Simulation summary

Experiment gives AgCd (Pm-3m) a = 3.33 Å (β', CsCl type, 298 K).
Q: What does DFT (LDA) give for B2 AgCd?
A: The a-axis lattice constant is 3.270 Å, the theoretical density is 10.46 g cm⁻³ and the average nearest-neighbour interatomic distance is 2.832 Å.

Task: estimate the DFT (PBEsol) result for CsRbPb₂I₆ in P4/mmm (at 4.5 GPa).
Answer: a-axis lattice constant 5.902 Å, c-axis length 11.82 Å, theoretical density 5.622 g cm⁻³, average nearest-neighbour interatomic distance 3.188 Å, smallest first-neighbour distance of rubidium 4.070 Å and longest Rb–neighbour distance in the first coordination sphere 4.173 Å

Task: estimate the DFT (PBE) result for Ce₂SnSiO₈ in I4̄m2 (biaxial ε∥ = +1%, (110) plane).
Answer: a-axis lattice constant 7.165 Å, c-axis length 6.721 Å, theoretical density 5.344 g cm⁻³, average nearest-neighbour interatomic distance 1.892 Å, smallest first-neighbour distance of cerium 2.222 Å and longest Ce–neighbour distance in the first coordination sphere 2.412 Å

Q: What does DFT (PBE) give for Cu2Cd5 in P63/mmc (+1.5% uniaxial strain along [0001])?
A: The a-axis lattice constant is 8.326 Å, the c-axis length is 8.954 Å, the theoretical density is 8.515 g cm⁻³, the average nearest-neighbour interatomic distance is 2.705 Å, the smallest first-neighbour distance of copper is 2.642 Å and the longest Cu–neighbour distance in the first coordination sphere is 3.166 Å.

Task: estimate the PBE+U result for V₂Fe₂O₃F₉ in P1.
Answer: a-axis lattice constant 5.333 Å, b-axis length 5.351 Å and c-axis length 9.478 Å

Experimentally, LuN (Fm-3m) has a = 4.765 Å (rocksalt) and a density of 11.6 g/cm³.
Q: What does DFT (PBEsol) give for lutetium(III) nitride (LuN) in Fm3̄m?
A: The a-axis lattice constant is 4.698 Å, the theoretical density is 12.10 g cm⁻³, the average nearest-neighbour interatomic distance is 2.349 Å, the smallest first-neighbour distance of nitrogen is 2.349 Å and the longest N–neighbour distance in the first coordination sphere is 2.349 Å.

Task: estimate the DFT (PBEsol) result for Sr₃Ru₂S₇ in C2/m (at 1 GPa).
Answer: a-axis lattice constant 6.147 Å, b-axis length 6.281 Å, c-axis length 13.07 Å, theoretical density 4.652 g cm⁻³ and average nearest-neighbour interatomic distance 2.476 Å

Task: estimate the DFT (PBE) result for CuVS₂ in P3̄m1 (remark: not the ground state).
Answer: a-axis lattice constant 3.508 Å, c-axis length 5.701 Å, theoretical density 4.880 g cm⁻³ and average nearest-neighbour interatomic distance 2.464 Å

Experimentally, unstrained EuCo2Al9 (P6/mmm) has a = 7.865, c = 3.898 Å (293 K, diffraction).
Task: estimate the DFT (PBE) result for EuCo2Al9 in P6/mmm (+3% uniaxial strain along [1-100]).
Answer: a-axis lattice constant 8.038 Å, c-axis length 3.855 Å, theoretical density 4.025 g cm⁻³, average nearest-neighbour interatomic distance 2.518 Å, smallest first-neighbour distance of europium 3.478 Å and longest Eu–neighbour distance in the first coordination sphere 4.019 Å

Q: What does PBE+U give for Cs₂NiF₅ in C2/m?
A: The a-axis lattice constant is 14.55 Å, the b-axis length is 6.070 Å, the c-axis length is 7.931 Å and the conventional-cell β is 117.5 degrees.

Q: What does DFT (PBEsol) give for CuPb₄P₃ in P6̄m2 (at 1 GPa)?
A: The a-axis lattice constant is 4.833 Å, the c-axis length is 9.779 Å, the theoretical density is 8.271 g cm⁻³, the average nearest-neighbour interatomic distance is 2.666 Å and the Pb-site bond distance averaged over the first neighbor shell is 3.045 Å.

When NiF2 (P42/mnm) is measured, a = 4.65, c = 3.08 Å (rutile) and the density is 4.72 g/cm³ (pycnometry in benzene).
Q: What does DFT (PBEsol) give for rutile nickelous fluoride (remark: not the ground state)?
A: The a-axis lattice constant is 4.618 Å, the c-axis length is 3.074 Å, the theoretical density is 4.898 g cm⁻³ and the average nearest-neighbour interatomic distance is 1.986 Å.

Task: estimate the DFT (PBEsol) result for NiCoO₂ in R3̄m (biaxial ε∥ = +0.75%, (0001) plane).
Answer: a-axis lattice constant 2.801 Å, c-axis length 16.62 Å, theoretical density 6.600 g cm⁻³, average nearest-neighbour interatomic distance 1.820 Å, smallest first-neighbour distance of cobalt 1.887 Å and longest Co–neighbour distance in the first coordination sphere 1.887 Å

When La3Si2 (P4/mbm) at ambient pressure is measured, a = 7.87, c = 4.5 Å and the density is 5.633 g/cm³ (X-ray).
Q: What does DFT (LDA) give for La₃Si₂ in P4/mbm (at 2 GPa)?
A: The a-axis lattice constant is 7.704 Å, the c-axis length is 4.283 Å, the theoretical density is 6.179 g cm⁻³, the average nearest-neighbour interatomic distance is 2.828 Å, the smallest first-neighbour distance of lanthanum is 3.121 Å and the longest La–neighbour distance in the first coordination sphere is 3.159 Å.

Task: estimate the PBE+U result for KV₂O₅ in Pmmn.
Answer: a-axis lattice constant 3.710 Å, b-axis length 11.39 Å and c-axis length 5.855 Å

Task: estimate the PBE+D3(BJ) result for AgBiPCl in Pmn21 (+1.5% uniaxial strain along [100]).
Answer: a-axis lattice constant 4.129 Å, b-axis length 10.68 Å, c-axis length 4.223 Å, theoretical density 6.837 g cm⁻³, average nearest-neighbour interatomic distance 2.555 Å and smallest first-neighbour distance of bismuth 2.725 Å

Q: What does DFT (PBEsol) give for a two-dimensional (2D) nanosheet of tungsten(IV) telluride (WTe₂) (in-plane uniaxial ε = +1%, ⊥ shortest lattice translation)?
A: The a-axis lattice constant is 3.415 Å, the b-axis length is 6.303 Å, the average nearest-neighbour interatomic distance is 2.728 Å, the vertical height h between the lowest and highest atoms is 4.149 Å, the smallest first-neighbour distance of tungsten is 2.689 Å and the longest W–neighbour distance in the first coordination sphere is 2.835 Å.

Task: estimate the DFT (PBEsol) result for InGa3N3As in P3m1 (+2.4% uniaxial strain along [0001]).
Answer: a-axis lattice constant 3.417 Å, c-axis length 11.90 Å, theoretical density 6.086 g cm⁻³, average nearest-neighbour interatomic distance 2.044 Å, smallest first-neighbour distance of arsenic 2.354 Å and longest As–neighbour distance in the first coordination sphere 2.560 Å

Task: estimate the DFT (LDA) result for Al2AsSb in P3m1.
Answer: a-axis lattice constant 4.151 Å, c-axis length 13.69 Å, theoretical density 4.074 g cm⁻³ and average nearest-neighbour interatomic distance 2.516 Å

Q: What does DFT (PBE) give for CuAu-I AlGaAs₂ (biaxial ε∥ = -1.5%, (110) plane)?
A: The a-axis lattice constant is 4.058 Å, the c-axis length is 5.650 Å, the theoretical density is 4.402 g cm⁻³, the average nearest-neighbour interatomic distance is 2.469 Å, the smallest first-neighbour distance of gallium is 2.478 Å and the longest Ga–neighbour distance in the first coordination sphere is 2.478 Å.

Q: What does DFT (PBEsol) give for Zr₂NO in R3̄m?
A: The a-axis lattice constant is 3.221 Å, the c-axis length is 15.79 Å, the theoretical density is 7.463 g cm⁻³ and the average nearest-neighbour interatomic distance is 2.251 Å.

Q: What does DFT (PBEsol) give for Si2CGe in Pm (+0.8% uniaxial strain along [001])?
A: The a-axis lattice constant is 5.765 Å, the b-axis length is 3.451 Å, the c-axis length is 6.183 Å, the theoretical density is 3.801 g cm⁻³, the average nearest-neighbour interatomic distance is 2.054 Å and the smallest first-neighbour distance of silicon is 1.919 Å.

Q: What does DFT (r2SCAN) give for Nb₂Cr₂CN in P4mm (biaxial ε∥ = -0.75%, (001) plane)?
A: The a-axis lattice constant is 3.023 Å, the c-axis length is 7.334 Å, the theoretical density is 7.824 g cm⁻³, the average nearest-neighbour interatomic distance is 2.073 Å, the smallest first-neighbour distance of nitrogen is 2.018 Å and the longest N–neighbour distance in the first coordination sphere is 2.318 Å.

Task: estimate the PBE+D3(BJ) result for ReSTe in P6̄m2.
Answer: a-axis lattice constant 3.293 Å, c-axis length 12.71 Å, theoretical density 9.626 g cm⁻³ and average nearest-neighbour interatomic distance 2.552 Å